Relaxed structures from a DFT study of interstitial As in Bi2Se3 (R-3m)

They can include metastable forms and reference structures, such as a clean host or a free molecule. Learned potentials proposed many of the starting structures, and made any amorphous part.

A periodic cell (AsBi20Se30, charge +1), relaxed in r2SCAN+rVV10 with forces of up to 0.15 eV/Å left:
51
Lattice="-10.3616 3.5894 0 -4.1447 -4.7858 -9.76 -6.217 -5.9823 9.76" pbc="T T T"
Bi -8.163 -2.309 -7.953
Bi -12.56 -2.283 -7.87
Se -6.11 -3.525 -6.361
Se -14.592 -3.524 -6.296
Se -12.425 0.075 -6.264
Se -11.067 -3.876 -5.991
As -9.071 -2.759 -5.325
Se -16.575 -4.777 -3.507
Se -8.316 -4.701 -3.509
Se -14.508 -1.188 -3.518
Se -10.369 -1.15 -3.485
Se -6.239 -1.149 -3.468
Se -12.524 -4.857 -3.362
Bi -6.197 -5.988 -2.004
Bi -4.151 -2.364 -1.957
Bi -14.574 -5.984 -1.865
Bi -10.39 -6.007 -1.892
Bi -18.668 -5.949 -1.948
Bi -12.49 -2.387 -1.906
Bi -10.399 1.31 -1.933
Bi -8.275 -2.322 -1.842
Se -10.399 -10.729 -0.024
Se -8.232 -7.152 -0.021
Se -12.341 -7.105 -0.045
Se -14.521 -3.508 -0.031
Se -10.365 -3.53 -0.004
Se -6.222 -3.53 -0.014
Se -12.45 0.033 -0.011
Se -4.201 0.026 -0.016
Se -8.325 0.05 0.008
Se -16.65 -7.168 0.055
Bi -10.295 -8.285 1.889
Bi -8.296 -4.766 1.916
Bi -16.582 -4.739 1.931
Bi -12.404 -4.703 1.884
Bi -6.262 -1.243 1.879
Bi -2.125 -1.18 1.898
Bi -10.387 -1.15 1.92
Bi -14.512 -1.16 1.958
Se -14.454 -5.914 3.429
Se -10.374 -5.912 3.473
Se -6.229 -5.931 3.491
Se -12.448 -2.355 3.483
Se -8.314 -2.399 3.456
Se -4.172 -2.33 3.49
Se -8.31 -7.126 6.242
Se -14.535 -3.552 6.266
Se -6.249 -3.569 6.254
Se -10.411 -3.548 6.267
Bi -12.47 -4.741 7.843
Bi -8.337 -4.735 7.767

A periodic cell (AsBi20Se30, atomic moments summing to 0.7 μB), relaxed in r2SCAN+rVV10 with forces of up to 0.11 eV/Å left:
51
Lattice="-10.3616 3.5894 0 -4.1447 -4.7858 -9.76 -6.217 -5.9823 9.76" pbc="T T T"
Se -4.194 -4.825 -9.664
Bi -12.39 -2.351 -7.873
Bi -8.326 -2.45 -7.76
Se -14.473 -3.472 -6.388
Se -10.408 -3.621 -6.229
Se -6.239 -3.639 -6.229
Se -12.393 -0.023 -6.211
Se -15.37 -5.198 -4.101
As -17.482 -4.309 -3.753
Se -14.543 -1.238 -3.468
Se -10.394 -1.208 -3.459
Se -6.265 -1.232 -3.468
Se -8.364 -4.701 -3.415
Se -12.311 -4.888 -3.347
Bi -18.743 -6.023 -1.956
Bi -6.284 -5.902 -1.923
Bi -12.464 -2.434 -1.89
Bi -8.341 -2.35 -1.883
Bi -4.186 -2.417 -1.917
Bi -10.386 1.174 -1.924
Bi -10.321 -6.028 -1.813
Bi -14.376 -6.162 -1.75
Se -16.548 -7.183 -0.012
Se -14.547 -3.632 -0.029
Se -10.388 -3.594 0.049
Se -6.282 -3.588 0.034
Se -12.473 -0.024 -0.006
Se -8.321 0.027 0.037
Se -4.238 -0.032 0.021
Se -12.357 -7.306 0.087
Se -8.263 -7.216 0.105
Bi -12.482 -4.847 1.934
Bi -14.55 -1.261 1.886
Bi -10.385 -1.202 1.925
Bi -6.293 -1.214 1.949
Bi -2.064 -1.17 1.861
Bi -10.354 -8.41 2.032
Bi -16.595 -4.808 1.973
Bi -8.33 -4.83 1.98
Se -12.49 -2.456 3.433
Se -4.198 -2.436 3.443
Se -14.51 -6.023 3.525
Se -10.408 -5.982 3.539
Se -6.224 -5.995 3.514
Se -8.357 -2.387 3.515
Se -8.326 -7.238 6.285
Se -14.532 -3.606 6.256
Se -6.341 -3.634 6.347
Se -10.314 -3.712 6.372
Bi -12.461 -4.814 7.849
Bi -8.321 -4.903 7.914

A periodic cell (AsBi20Se30, charge +3), relaxed in r2SCAN+rVV10 with forces of up to 0.11 eV/Å left:
51
Lattice="-10.3616 3.5894 0 -4.1447 -4.7858 -9.76 -6.217 -5.9823 9.76" pbc="T T T"
Bi -12.406 -2.401 -7.789
Bi -8.26 -2.405 -7.746
Se -14.511 -3.766 -6.356
Se -10.383 -3.559 -6.216
Se -6.199 -3.641 -6.217
Se -12.406 -0.043 -6.207
Se -8.288 -4.847 -3.501
Se -10.398 -1.263 -3.522
Se -14.54 -1.192 -3.489
Se -6.274 -1.206 -3.527
Se -12.542 -4.882 -3.36
Se -16.468 -4.834 -3.338
Bi -8.347 -2.434 -2.013
Bi -4.21 -2.372 -1.99
Bi -10.405 1.165 -1.994
Bi -18.64 -6.095 -1.908
Bi -10.312 -6.085 -1.948
Bi -6.205 -5.932 -1.868
Bi -12.491 -2.367 -1.936
Bi -14.497 -5.959 -1.542
Se -10.391 -3.68 -0.076
Se -12.524 0.008 -0.073
Se -8.243 0.03 -0.087
Se -8.289 -7.193 0.002
Se -16.63 -7.25 0.095
Se -12.381 -7.227 0.097
Se -6.241 -3.621 0.065
Se -14.494 -3.546 0.091
Se -4.206 -0.032 0.111
Bi -10.403 -1.209 1.5
Bi -12.393 -4.904 1.936
Bi -8.37 -4.933 1.883
Bi -14.651 -1.09 1.937
Bi -6.176 -1.074 1.921
Bi -10.33 -8.469 2.002
Bi -16.56 -4.799 2.014
Bi -2.129 -1.214 1.981
Se -8.498 -2.391 3.369
Se -12.295 -2.338 3.367
Se -10.369 -6.068 3.52
Se -14.482 -5.963 3.534
Se -6.261 -5.965 3.507
Se -4.185 -2.336 3.535
As -10.372 -1.417 4.83
Se -8.322 -7.18 6.247
Se -6.196 -3.69 6.244
Se -14.501 -3.643 6.245
Se -10.365 -3.486 6.374
Bi -12.511 -4.833 7.833
Bi -8.169 -4.841 7.82
Se -16.576 -2.427 9.691

A periodic cell (AsBi20Se30, charge +1), relaxed in r2SCAN+rVV10 with forces of up to 0.13 eV/Å left:
51
Lattice="-10.3616 3.5894 0 -4.1447 -4.7858 -9.76 -6.217 -5.9823 9.76" pbc="T T T"
Bi -12.411 -2.478 -7.817
Bi -8.299 -2.396 -7.801
Se -14.495 -3.594 -6.264
Se -6.213 -3.606 -6.286
Se -12.438 -0.01 -6.259
Se -10.36 -3.614 -6.234
As -3.339 -1.976 -4.457
Se -16.58 -4.796 -3.482
Se -12.437 -4.809 -3.482
Se -8.291 -4.824 -3.47
Se -10.384 -1.239 -3.495
Se -14.58 -1.256 -3.428
Se -6.341 -1.236 -3.401
Bi -14.522 -5.991 -1.955
Bi -18.641 -5.995 -1.915
Bi -10.365 -5.969 -1.91
Bi -6.264 -6.039 -1.879
Bi -8.37 -2.451 -1.886
Bi -12.443 -2.409 -1.925
Bi -10.246 1.116 -1.885
Bi -4.276 -2.457 -1.84
Se -12.376 0.021 -0.051
Se -16.577 -7.186 0.014
Se -12.444 -7.2 0.031
Se -8.307 -7.215 0.014
Se -14.506 -3.64 0.031
Se -10.433 -3.581 0.029
Se -6.314 -3.625 0.038
Se -8.268 -0.005 0.028
Se -4.103 -0.001 0.016
Se -10.342 3.573 -0.002
Bi -10.396 -8.41 1.844
Bi -16.533 -4.761 1.908
Bi -8.273 -4.729 1.89
Bi -14.447 -1.162 1.862
Bi -10.364 -1.197 1.948
Bi -2.055 -1.207 1.92
Bi -12.469 -4.741 2.009
Bi -6.185 -1.215 1.998
Se -6.137 -5.881 3.358
Se -14.519 -5.963 3.518
Se -10.351 -6.027 3.507
Se -12.452 -2.362 3.514
Se -8.273 -2.385 3.507
Se -4.113 -2.405 3.495
Se -7.584 -6.836 6.006
Se -14.432 -3.627 6.304
Se -10.349 -3.622 6.275
Se -6.209 -3.55 6.316
Bi -12.392 -4.776 7.868
Bi -8.266 -4.703 7.9

A periodic cell (AsBi20Se30, charge +1), relaxed in r2SCAN+rVV10 with forces of up to 0.20 eV/Å left:
51
Lattice="-10.3616 3.5894 0 -4.1447 -4.7858 -9.76 -6.217 -5.9823 9.76" pbc="T T T"
Se -4.197 -4.785 -9.718
Bi -8.222 -2.363 -7.871
Bi -12.416 -2.348 -7.806
Se -6.203 -3.569 -6.253
Se -10.261 -3.482 -6.346
Se -14.504 -3.667 -6.226
Se -12.392 0.036 -6.235
As -13.87 -5.665 -4.285
Se -11.786 -4.539 -3.794
Se -8.184 -4.793 -3.469
Se -14.473 -1.21 -3.495
Se -10.316 -1.151 -3.469
Se -6.19 -1.177 -3.469
Se -16.676 -4.818 -3.353
Bi -18.731 -6.023 -1.857
Bi -10.229 -6.031 -1.91
Bi -6.158 -5.947 -1.89
Bi -8.251 -2.389 -1.917
Bi -4.122 -2.387 -1.942
Bi -12.369 -2.33 -1.932
Bi -10.362 1.214 -1.905
Bi -14.65 -5.988 -1.641
Se -8.245 -7.176 0.016
Se -12.34 -7.141 -0.038
Se -10.318 -3.6 -0.024
Se -6.189 -3.572 0.023
Se -14.436 -3.538 0.029
Se -12.426 -0.039 0
Se -8.263 0.004 0.001
Se -4.116 -0.039 0.045
Se -16.717 -7.242 0.112
Bi -12.386 -4.782 1.928
Bi -8.255 -4.838 1.926
Bi -10.37 -1.229 1.875
Bi -6.159 -1.162 1.923
Bi -10.33 -8.36 1.961
Bi -16.538 -4.776 2.001
Bi -14.498 -1.174 1.971
Bi -2.086 -1.176 2.008
Se -14.449 -5.967 3.489
Se -10.329 -5.966 3.505
Se -6.195 -5.981 3.527
Se -12.405 -2.394 3.48
Se -8.27 -2.412 3.456
Se -4.146 -2.366 3.536
Se -8.271 -7.178 6.279
Se -14.484 -3.619 6.316
Se -6.214 -3.631 6.273
Se -10.375 -3.53 6.361
Bi -8.271 -4.779 7.848
Bi -12.465 -4.817 7.901

A periodic cell (AsBi20Se30, atomic moments summing to 0.7 μB), relaxed in r2SCAN+rVV10:
51
Lattice="-10.3616 3.5894 0 -4.1447 -4.7858 -9.76 -6.217 -5.9823 9.76" pbc="T T T"
Bi -12.503 -2.443 -7.887
Bi -8.344 -2.379 -7.844
Se -14.54 -3.588 -6.265
Se -10.446 -3.635 -6.335
Se -6.313 -3.559 -6.26
Se -12.502 -0.03 -6.325
Se -9.169 -1.531 -4.109
As -11.309 -0.696 -3.777
Se -16.647 -4.828 -3.491
Se -12.497 -4.791 -3.529
Se -8.28 -4.883 -3.414
Se -6.115 -1.278 -3.367
Se -14.669 -1.22 -3.436
Bi -12.564 -2.422 -1.994
Bi -6.287 -6.073 -1.867
Bi -18.726 -5.992 -1.935
Bi -14.567 -5.987 -1.943
Bi -10.421 -5.991 -1.934
Bi -10.465 1.294 -1.949
Bi -8.194 -2.545 -1.777
Bi -4.134 -2.417 -1.827
Se -16.643 -7.185 -0.023
Se -8.418 -7.19 0
Se -12.488 -7.135 0.029
Se -10.36 -3.569 -0.043
Se -8.354 -0.022 -0.043
Se -4.199 0.013 0.033
Se -0.093 0.016 0.018
Se -6.169 -3.694 0.066
Se -14.585 -3.603 0.067
Se -12.438 -0.017 0.089
Bi -16.6 -4.737 1.834
Bi -10.468 -8.377 1.936
Bi -12.416 -4.716 1.857
Bi -10.406 -1.202 1.95
Bi -6.294 -1.237 1.921
Bi -8.355 -4.818 1.975
Bi -14.531 -1.21 2.016
Bi -2.138 -1.22 1.962
Se -14.496 -5.835 3.339
Se -10.441 -5.99 3.507
Se -6.275 -6.012 3.509
Se -12.42 -2.393 3.529
Se -8.322 -2.416 3.508
Se -4.214 -2.376 3.521
Se -8.394 -7.067 6.327
Se -14.571 -3.61 6.272
Se -10.425 -3.582 6.287
Se -6.294 -3.607 6.274
Bi -12.496 -4.812 7.852
Bi -8.369 -4.725 7.863

A periodic cell (AsBi20Se30, atomic moments summing to 0.6 μB), relaxed in r2SCAN+rVV10 with forces of up to 0.21 eV/Å left:
51
Lattice="-10.3616 3.5894 0 -4.1447 -4.7858 -9.76 -6.217 -5.9823 9.76" pbc="T T T"
Bi -8.307 -2.432 -7.9
Bi -12.438 -2.412 -7.814
Se -6.241 -3.567 -6.277
Se -10.346 -3.545 -6.263
Se -12.459 0.009 -6.282
Se -14.457 -3.582 -6.233
Se -12.484 -4.793 -3.495
Se -8.317 -4.771 -3.488
Se -16.548 -4.643 -3.452
Se -14.543 -1.202 -3.499
Se -10.479 -1.263 -3.425
Se -6.146 -1.293 -3.427
Bi -18.652 -5.85 -2.032
Bi -14.536 -6.014 -1.921
Bi -10.402 -5.914 -1.913
Bi -6.246 -5.903 -1.895
Bi -12.512 -2.459 -1.924
Bi -4.119 -2.454 -1.915
Bi -8.328 -2.403 -1.925
Bi -10.49 1.064 -1.747
Se -16.614 -7.211 -0.056
Se -12.447 -7.153 -0.013
Se -8.354 -7.08 0.014
Se -14.574 -3.602 0.017
Se -10.42 -3.496 -0.034
Se -6.23 -3.525 0.041
Se -4.058 -0.087 0.043
Se -10.368 3.56 0.001
Se -12.474 -0.06 0.107
Se -8.27 -0.026 0.057
Bi -16.666 -4.818 1.82
Bi -10.389 -8.402 1.942
Bi -12.466 -4.8 1.896
Bi -8.405 -4.796 1.883
Bi -14.576 -1.185 1.89
Bi -10.331 -1.228 2.016
Bi -6.237 -1.22 2.03
Bi -2.038 -1.223 1.988
Se -14.561 -6.017 3.326
Se -6.379 -5.986 3.369
Se -10.422 -5.993 3.48
Se -12.467 -2.377 3.528
Se -8.287 -2.397 3.547
Se -4.142 -2.425 3.522
As -14.561 -2.479 5.373
Se -14.504 -4.619 6.245
Se -8.239 -7.209 6.315
Se -10.393 -3.633 6.31
Se -6.274 -3.46 6.287
Bi -8.272 -4.796 7.835
Bi -12.321 -4.945 7.997

A periodic cell (AsBi38Se57, charge +1), relaxed in r2SCAN+rVV10:
96
Lattice="-4.1447 9.5717 -9.76 -14.5063 3.5894 0 -4.1447 11.9646 9.76" pbc="T T T"
Bi -8.279 11.989 -7.866
Bi -16.623 11.95 -7.813
Bi -12.409 11.937 -7.811
Se -4.117 7.202 -6.289
Se -14.519 10.78 -6.307
Se -10.384 10.79 -6.317
Se -6.207 10.802 -6.287
Se -16.545 14.368 -6.303
Se -12.396 14.357 -6.293
Se -8.279 14.364 -6.308
Se -9.877 6.267 -3.661
Se -6.073 6.022 -3.488
Se -16.541 9.613 -3.473
Se -12.416 9.589 -3.492
Se -4.093 9.606 -3.483
Se -8.199 9.67 -3.483
Se -14.483 13.181 -3.476
Se -10.346 13.172 -3.468
Se -6.203 13.196 -3.472
Se -16.562 16.764 -3.47
Se -12.431 16.757 -3.478
Se -8.321 16.745 -3.448
Bi -8.161 4.827 -1.981
Bi -14.489 8.42 -1.963
Bi -10.261 8.459 -1.97
Bi -4.087 4.784 -1.923
Bi -6.151 8.409 -1.928
Bi -16.544 11.995 -1.941
Bi -12.404 11.982 -1.926
Bi -8.251 12.007 -1.915
Bi -18.631 15.583 -1.941
Bi -14.481 15.565 -1.928
Bi -10.377 15.555 -1.917
Bi -6.221 15.579 -1.927
Bi -16.554 19.145 -1.914
Bi -8.341 19.117 -1.873
Bi -12.436 19.152 -1.935
As -12.39 4.749 -1.005
Se -10.306 3.707 -0.162
Se -12.313 7.065 -0.174
Se -6.182 3.595 -0.01
Se -2.041 3.56 0.002
Se -8.248 7.197 -0.03
Se -4.125 7.189 -0.008
Se -14.486 10.769 -0.002
Se -10.344 10.793 -0.003
Se -6.199 10.78 -0.003
Se -12.444 14.348 0.002
Se -16.575 14.363 -0.001
Se -8.297 14.383 0.022
Se -14.508 17.948 0.011
Se -10.42 17.934 0.012
Se -18.662 17.957 -0.003
Se -16.588 21.54 0.012
Se -12.47 21.532 0.009
Se -20.724 21.552 0.004
Se -8.516 21.416 0.111
Bi -16.606 16.747 1.843
Bi -14.536 5.952 1.949
Bi -6.196 5.99 1.888
Bi -16.578 9.55 1.893
Bi -12.429 9.579 1.941
Bi -8.265 9.586 1.891
Bi -4.148 9.551 1.916
Bi -14.537 13.123 1.871
Bi -10.357 13.163 1.9
Bi -6.243 13.168 1.918
Bi -8.318 16.754 1.91
Bi -18.696 20.349 1.893
Bi -14.508 20.306 1.914
Bi -10.402 20.333 1.913
Bi -10.297 6.002 1.98
Bi -12.45 16.752 1.951
Se -16.576 11.916 3.432
Se -12.437 11.893 3.436
Se -14.546 15.517 3.439
Se -18.655 15.558 3.447
Se -6.26 15.571 3.437
Se -16.611 19.135 3.436
Se -14.493 8.358 3.453
Se -10.336 8.383 3.463
Se -6.214 8.371 3.453
Se -8.293 11.964 3.459
Se -10.363 15.548 3.469
Se -12.497 19.114 3.492
Bi -16.445 16.82 5.924
Se -16.61 13.997 6.219
Se -18.962 18.119 6.194
Se -14.488 10.743 6.292
Se -10.369 10.775 6.284
Se -6.228 10.76 6.296
Se -8.306 14.346 6.305
Se -12.427 14.354 6.257
Bi -14.473 13.128 7.806
Bi -10.372 13.171 7.831
Bi -6.258 13.146 7.869

A periodic cell (AsBi38Se57, atomic moments summing to 0.6 μB), relaxed in r2SCAN+rVV10:
96
Lattice="-4.1447 9.5717 -9.76 -14.5063 3.5894 0 -4.1447 11.9646 9.76" pbc="T T T"
Bi -8.342 11.935 -7.869
Bi -16.582 11.959 -7.815
Bi -12.453 11.973 -7.827
Se -6.263 10.669 -6.35
Se -8.394 14.363 -6.351
Se -4.153 7.185 -6.287
Se -14.504 10.774 -6.276
Se -10.381 10.764 -6.286
Se -16.603 14.383 -6.295
Se -12.462 14.364 -6.283
Se -10.373 5.997 -3.477
Se -6.231 5.993 -3.486
Se -16.585 9.578 -3.467
Se -12.447 9.572 -3.471
Se -8.303 9.587 -3.486
Se -4.131 9.587 -3.466
Se -10.352 13.139 -3.473
Se -14.481 13.15 -3.462
Se -12.422 16.731 -3.468
Se -8.258 16.729 -3.484
Se -6.197 13.16 -3.365
Se -16.494 16.707 -3.392
Bi -6.228 8.401 -1.964
Bi -8.268 19.118 -1.951
Bi -12.43 4.81 -1.923
Bi -8.29 4.802 -1.93
Bi -4.153 4.783 -1.948
Bi -14.508 8.38 -1.914
Bi -10.352 8.39 -1.934
Bi -16.558 11.972 -1.924
Bi -12.405 11.956 -1.925
Bi -8.292 11.959 -1.879
Bi -18.626 15.54 -1.865
Bi -14.452 15.508 -1.868
Bi -10.333 15.545 -1.947
Bi -6.202 15.56 -1.874
Bi -16.538 19.148 -1.857
Bi -12.411 19.13 -1.939
Se -10.236 10.829 -0.056
Se -10.367 3.633 0.029
Se -6.235 3.583 -0.016
Se -2.105 3.571 -0.029
Se -12.463 7.181 0.014
Se -8.314 7.199 -0.035
Se -4.187 7.195 -0.026
Se -14.521 10.752 0.02
Se -6.148 10.774 -0.008
Se -16.539 14.334 0.033
Se -12.38 14.331 0.023
Se -8.229 14.394 -0.009
Se -14.48 17.943 0.016
Se -10.351 17.903 -0.025
Se -18.614 17.959 0.022
Se -16.564 21.54 0.013
Se -12.442 21.522 -0.015
Se -8.299 21.493 -0.025
Se -20.715 21.566 0.027
Bi -14.564 5.846 1.84
Bi -16.716 9.598 1.833
Bi -12.301 9.653 1.824
Bi -10.385 5.999 1.917
Bi -6.293 5.985 1.899
Bi -8.211 9.585 1.899
Bi -4.123 9.578 1.942
Bi -14.479 13.144 1.927
Bi -10.291 13.208 1.908
Bi -6.197 13.158 1.934
Bi -16.564 16.732 1.936
Bi -12.419 16.719 1.936
Bi -8.271 16.762 1.927
Bi -18.653 20.338 1.935
Bi -14.512 20.328 1.93
Bi -10.398 20.272 1.892
Se -10.249 8.432 3.415
Se -12.315 12.03 3.421
Se -6.187 8.364 3.471
Se -16.561 11.933 3.463
Se -8.239 11.963 3.472
Se -14.486 15.538 3.481
Se -6.206 15.55 3.479
Se -18.63 15.552 3.487
Se -10.322 15.57 3.483
Se -16.573 19.135 3.473
Se -12.437 19.116 3.476
Se -15.303 7.921 3.656
As -13.336 9.024 4.272
Se -10.352 10.756 6.295
Se -6.202 10.751 6.273
Se -16.57 14.373 6.298
Se -12.444 14.365 6.299
Se -8.295 14.355 6.27
Se -18.657 17.953 6.292
Se -14.485 10.838 6.362
Bi -10.364 13.163 7.822
Bi -6.227 13.154 7.813
Bi -14.516 13.209 7.886

A periodic cell (AsBi38Se57, charge +2, atomic moments summing to 0.7 μB), relaxed in r2SCAN+rVV10:
96
Lattice="-4.1447 9.5717 -9.76 -14.5063 3.5894 0 -4.1447 11.9646 9.76" pbc="T T T"
Se -4.155 9.567 -9.742
Bi -6.194 8.386 -7.761
Bi -12.441 11.941 -7.828
Bi -16.592 11.967 -7.834
Bi -8.29 11.99 -7.766
Se -4.114 7.168 -6.256
Se -14.513 10.764 -6.287
Se -6.188 10.799 -6.262
Se -16.562 14.371 -6.305
Se -12.427 14.353 -6.304
Se -8.313 14.41 -6.283
Se -10.365 10.786 -6.248
Se -10.389 5.955 -3.495
Se -6.212 5.969 -3.509
Se -16.57 9.58 -3.471
Se -12.464 9.587 -3.501
Se -8.295 9.58 -3.512
Se -4.121 9.575 -3.518
Se -14.542 13.196 -3.489
Se -10.373 13.211 -3.497
Se -6.205 13.186 -3.521
Se -16.535 16.78 -3.474
Se -8.267 16.754 -3.448
Se -12.468 16.898 -3.352
Bi -8.287 4.764 -1.992
Bi -10.383 8.37 -1.997
Bi -6.203 8.372 -1.998
Bi -12.456 12.004 -1.989
Bi -8.287 11.991 -1.997
Bi -18.625 15.577 -2.003
Bi -12.442 4.781 -1.902
Bi -4.135 4.812 -1.928
Bi -14.493 8.375 -1.923
Bi -16.59 11.969 -1.944
Bi -14.557 15.536 -1.872
Bi -10.308 15.557 -1.888
Bi -6.198 15.551 -1.928
Bi -16.613 19.125 -1.856
Bi -8.24 19.121 -1.875
Bi -12.418 19.147 -1.506
Se -8.291 7.122 -0.095
Se -10.413 10.803 -0.093
Se -6.181 10.805 -0.084
Se -10.351 3.617 0.017
Se -6.216 3.59 0
Se -2.081 3.566 -0.014
Se -12.423 7.187 -0.015
Se -4.153 7.177 -0.032
Se -14.485 10.767 0.008
Se -12.41 14.34 0.034
Se -16.59 14.373 -0.005
Se -8.311 14.381 -0.033
Se -18.64 17.936 0.007
Se -20.743 21.54 -0.005
Se -16.569 21.542 0.034
Se -14.541 17.915 0.086
Se -10.309 17.917 0.093
Se -12.431 21.597 0.096
Bi -8.302 9.573 1.504
Bi -10.351 5.921 1.887
Bi -14.498 5.99 1.904
Bi -6.25 5.952 1.886
Bi -16.608 9.591 1.914
Bi -12.484 9.602 1.876
Bi -4.108 9.592 1.86
Bi -14.525 13.169 1.929
Bi -10.411 13.162 1.889
Bi -6.164 13.184 1.875
Bi -18.638 20.339 1.947
Bi -16.603 16.735 2.004
Bi -12.436 16.729 1.997
Bi -8.266 16.716 1.992
Bi -14.518 20.347 2.001
Se -6.326 8.458 3.347
Se -14.509 8.398 3.44
Se -10.242 8.451 3.371
Se -8.255 11.82 3.354
Se -12.454 11.968 3.449
Se -16.598 11.967 3.46
Se -18.693 15.529 3.476
Se -14.518 15.534 3.521
Se -10.35 15.509 3.498
Se -6.18 15.524 3.492
Se -16.599 19.145 3.521
Se -12.426 19.139 3.514
As -8.298 9.571 4.879
Se -14.484 10.77 6.303
Se -16.575 14.34 6.32
Se -12.41 14.309 6.285
Se -8.295 14.366 6.306
Se -18.666 17.937 6.306
Se -10.253 10.687 6.412
Se -6.334 10.697 6.391
Bi -14.478 13.145 7.847
Bi -10.328 13.196 7.876
Bi -6.227 13.223 7.873

A periodic cell (AsBi38Se57, charge -1), relaxed in r2SCAN+rVV10:
96
Lattice="-4.1447 9.5717 -9.76 -14.5063 3.5894 0 -4.1447 11.9646 9.76" pbc="T T T"
Bi -12.471 11.944 -7.939
Bi -8.271 12.007 -7.859
Bi -16.594 11.953 -7.844
Se -10.427 10.753 -6.379
Se -12.512 14.363 -6.443
Se -4.136 7.172 -6.276
Se -14.506 10.783 -6.305
Se -6.225 10.856 -6.262
Se -16.568 14.34 -6.309
Se -9.151 12.617 -4.069
As -11.201 13.678 -3.758
Se -6.181 5.947 -3.512
Se -10.366 5.983 -3.524
Se -16.577 9.599 -3.509
Se -12.408 9.617 -3.536
Se -4.103 9.557 -3.47
Se -16.506 16.711 -3.472
Se -8.267 16.694 -3.483
Se -8.135 9.469 -3.414
Se -5.997 13.073 -3.365
Se -14.573 13.159 -3.446
Se -12.467 16.85 -3.421
Bi -8.292 4.776 -1.975
Bi -14.462 8.412 -1.97
Bi -10.341 8.376 -1.96
Bi -12.462 11.998 -1.956
Bi -4.104 4.765 -1.945
Bi -6.136 8.287 -1.923
Bi -16.569 11.944 -1.903
Bi -18.507 15.511 -1.864
Bi -6.191 15.514 -1.91
Bi -14.486 15.559 -1.858
Bi -10.415 15.588 -1.933
Bi -16.556 19.129 -1.938
Bi -8.285 19.104 -1.938
Bi -12.427 19.195 -1.876
Bi -8.064 11.826 -1.77
Se -10.4 3.575 -0.093
Se -6.221 3.596 -0.05
Se -12.46 7.195 -0.092
Se -8.312 7.184 -0.061
Se -16.589 21.508 -0.058
Se -2.051 3.588 -0.022
Se -14.504 10.75 0.041
Se -10.318 10.77 -0.024
Se -8.258 14.328 -0.003
Se -18.601 17.93 0.033
Se -14.501 17.908 0.016
Se -20.706 21.515 -0.019
Se -12.424 21.596 0.017
Se -4.076 7.141 0.052
Se -6.025 10.658 0.124
Se -16.48 14.301 0.118
Se -12.413 14.362 0.077
Se -10.363 18.046 0.099
Bi -10.394 5.974 1.81
Bi -6.198 6.017 1.838
Bi -14.511 5.978 1.938
Bi -12.404 9.549 1.923
Bi -8.263 9.549 1.935
Bi -16.5 9.607 1.892
Bi -10.343 13.133 1.926
Bi -6.195 13.132 1.936
Bi -8.289 16.738 1.921
Bi -18.652 20.323 1.936
Bi -14.527 20.337 1.899
Bi -10.371 20.343 1.939
Bi -4.087 9.531 2.042
Bi -14.465 13.13 1.992
Bi -16.557 16.721 1.981
Bi -12.422 16.746 1.959
Se -4.147 4.893 3.361
Se -14.434 8.345 3.49
Se -10.334 8.321 3.45
Se -6.221 8.333 3.511
Se -12.347 11.902 3.514
Se -8.258 11.935 3.489
Se -18.634 15.547 3.539
Se -14.473 15.541 3.54
Se -10.333 15.535 3.491
Se -6.21 15.546 3.484
Se -16.572 19.156 3.495
Se -12.454 19.183 3.495
Se -16.485 11.903 3.569
Se -16.599 14.325 6.245
Se -12.422 14.337 6.239
Se -18.664 17.974 6.238
Se -14.477 10.72 6.259
Se -10.332 10.757 6.277
Se -6.215 10.751 6.284
Se -8.272 14.351 6.255
Bi -14.51 13.134 7.78
Bi -10.35 13.168 7.811
Bi -6.187 13.169 7.827
Bi -16.592 16.747 7.786
Se -18.648 15.547 9.73
